Calculations on the (11-20) rhombohedral Lu2SSe2 surface [#166] with band alignment in G0W0 (on r2SCAN's bands) yield an ionisation energy by G0W0 of 6.57 eV and an electron affinity by G0W0 of 3.85 eV.
With r2SCAN+rVV10, we obtain for CuAu-ordered CuInTe2 [#115] a volume of 30 Å³/atom. Measurements on CuInTe2 (I-42d) find a volume of 29.33 Å³/atom (diffraction).
Calculations on Cu2MgSiS4 [Pmn21] with r2SCAN (remark: no self-trapped carrier was found) yield a hole self-trapping energy of 0.00 eV.
With HSE06, we obtain for orthorhombic PdSb2Sr3 [#62] a calculated band gap of 0.6 eV.